Computed values

MgZr₄InC₂ in #187 by PET-OMat-S (machine-learned potential) (remark: without LO-TO splitting) -> ω_max(Γ) 557 cm-1
Ta2TiCo9 in R3m by EAM (force field) (remark: without LO-TO splitting) -> ω_max(Γ) 339 cm-1
CuGaSTe in #9 by PET-MAD-S 1.6 (machine-learned potential) (remark: without LO-TO splitting) -> ω_max(Γ) 312 cm-1
BaSr₂CaTe₄ in #10 by DFT-PBEsol (remark: without LO-TO splitting) -> ω_max(Γ) 166 cm-1
Cd2Sn2STe3 in P4mm by PET-OMat-S (machine-learned potential) (remark: without LO-TO splitting) -> ω_max(Γ) 230 cm-1
Ni3S in C2/m by MACE-MPA-0 (machine-learned potential) (remark: without LO-TO splitting) -> ω_max(Γ) 305 cm-1
FeIrNiAl in #47 by PET-OMat-S (machine-learned potential) (remark: without LO-TO splitting) -> ω_max(Γ) 341 cm-1
Ba₂PdGa₃ in #69 by PET-OMat-S (machine-learned potential) (remark: without LO-TO splitting) -> ω_max(Γ) 185 cm-1
Ti₂Au₂AlGa in #115 by DFT-PBEsol (remark: without LO-TO splitting) -> ω_max(Γ) 313 cm-1
Ru₂Pt₇ in #162 by DFT-PBEsol (remark: without LO-TO splitting) -> ω_max(Γ) 197 cm-1
Ta6W5Ru in Immm by PET-OMat-S (machine-learned potential) (remark: without LO-TO splitting) -> ω_max(Γ) 198 cm-1
Zr₄C₂PSe in #187 by MACE-MPA-0 (machine-learned potential) (remark: without LO-TO splitting) -> ω_max(Γ) 435 cm-1
Ga₅AlN₃P₃ in #8 by PET-MAD-S 1.6 (machine-learned potential) (remark: without LO-TO splitting) -> ω_max(Γ) 639 cm-1
Cd₃Al₂P₄ in #15 by PET-OMat-S (machine-learned potential) (remark: without LO-TO splitting) -> ω_max(Γ) 425 cm-1
BaAg₂Sn₃ in #191 by DFT-PBEsol (remark: without LO-TO splitting) -> ω_max(Γ) 161 cm-1
CaZnO₂ in #59 by MACE-MPA-0 (machine-learned potential) (remark: without LO-TO splitting) -> ω_max(Γ) 476 cm-1
MoP in #194, +2% isotropic strain within the (0001) plane by PET-OMat-S (machine-learned potential) (remark: without LO-TO splitting) -> ω_max(Γ) 425 cm-1; vs lab value: unstrained MoP (P-6m2): highest zone-centre phonon = 409 cm⁻¹ (single crystal, Raman at room temperature)
Ti₂RuNi₂Si₅ in #123 by DFT-PBEsol (remark: without LO-TO splitting) -> ω_max(Γ) 431 cm-1
Y2Co5As2 in P4/mmm by DFT (r2SCAN) (remark: doubtful; without LO-TO splitting) -> ω_max(Γ) 320 cm-1
Zr3Ir2PdGaAl2 in Amm2 by PET-MAD-S 1.6 (machine-learned potential) (remark: without LO-TO splitting) -> ω_max(Γ) 320 cm-1
Pb₂Mg₃SnS₆ in #156 by DFT-PBEsol (remark: without LO-TO splitting) -> ω_max(Γ) 332 cm-1
Zn₃InAlSe₆ in #146 by MACE-MPA-0 (machine-learned potential) (remark: without LO-TO splitting) -> ω_max(Γ) 334 cm-1
Pt₃Co₃Ni₄ in #156 by EAM (force field) (remark: without LO-TO splitting) -> ω_max(Γ) 311 cm-1
C₂H₆N₁₀S₂ in #2 by rVV10 (remark: without LO-TO splitting) -> ω_max(Γ) 2914 cm-1